| Formula | Space group | Case | Theory | Remark | top zone-centre optical mode [cm-1] | observed |
|---|---|---|---|---|---|---|
| MgRu2CoC | P4/mmm, tetragonal | - | DFT-PBEsol | without LO-TO splitting | 647 | - |
| Ti4Si2CN | P-3m1, trigonal | - | DFT-PBEsol | without LO-TO splitting | 663 | - |
| ScMnPb | P4/nmm | - | DFT (LDA) | without LO-TO splitting | 238 | - |
| Co3Ni2 | R-3m, rhombohedral | - | EAM (force field) | without LO-TO splitting | 302 | - |
| Na6H4ClF | C2/m, monoclinic | - | DFT-PBEsol | without LO-TO splitting | 849 | - |
| Y2AuZn3 | P4mm, tetragonal | - | DFT-PBEsol | without LO-TO splitting | 170 | - |
| HfSn3O8 | Cmmm, orthorhombic | biaxially strained by -0.75% in the (100) plane | DFT-PBEsol | without LO-TO splitting | 770 | - |
| GaAl2P3 | P3m1, trigonal | uniaxial strain ∥ [0001]: -0.8% | GFN1-xTB (tight binding) | without LO-TO splitting | 398 | - |
| Ti5Ta4Ir | P4/mmm, tetragonal | - | MACE-MPA-0 (machine-learned potential) | without LO-TO splitting | 271 | - |
| Hf5C4O | R-3m, rhombohedral | - | DFT-PBEsol | without LO-TO splitting | 666 | - |
| VTaCS2 | P3m1, trigonal | - | rVV10 | without LO-TO splitting | 567 | - |
| MgSnPBi | I212121, orthorhombic | - | PET-OMat-S (machine-learned potential) | without LO-TO splitting | 323 | - |
| W2CoNiSi2 | R-3m | - | DFT-PBEsol | without LO-TO splitting | 311 | - |
| Sr2IrO4 | P2/m, monoclinic | - | DFT-PBEsol | without LO-TO splitting | 588 | Sr2IrO4 (layered perovskite (Ruddlesden-Popper n=1), I41/acd): highest zone-centre phonon 693 cm⁻¹ (single crystal, 50 K, Raman scattering) |
| C2H6Zn | P21/c | at 6 GPa | HSE06+D3 | without LO-TO splitting | 3188 | - |
| Cu3Ag2In | C2 | - | SevenNet-0 (machine-learned potential) | doubtful: it relaxed to a cell whose proportions differ from the given one's by over 8%; without LO-TO splitting | 198 | - |
| ZrSn2O6 | P-31m, trigonal | - | DFT-PBEsol | without LO-TO splitting | 697 | - |
| Ba4BiI5 | Immm, orthorhombic | - | PET-OMat-S+D3(BJ) (machine-learned potential) | without LO-TO splitting | 115 | - |
| InB6N4P3 | Imm2, orthorhombic | - | PET-OMat-S (machine-learned potential) | without LO-TO splitting | 931 | - |
| WRu4 | I4/m, tetragonal | - | MACE-MPA-0 (machine-learned potential) | without LO-TO splitting | 156 | - |
| In7P2AsSb4 | R3m, rhombohedral | - | PET-MAD-S 1.6 (machine-learned potential) | without LO-TO splitting | 315 | - |
| Cs2CdGeO4 | I-4, tetragonal | - | DFT-PBEsol | without LO-TO splitting | 734 | - |
| PdTl2F5 | P4/mmm | - | SevenNet-l3i5 (machine-learned potential) | without LO-TO splitting | 466 | - |
| Fe7Co2 | P-3m1, trigonal | - | PET-OMat-S (machine-learned potential) | without LO-TO splitting | 280 | - |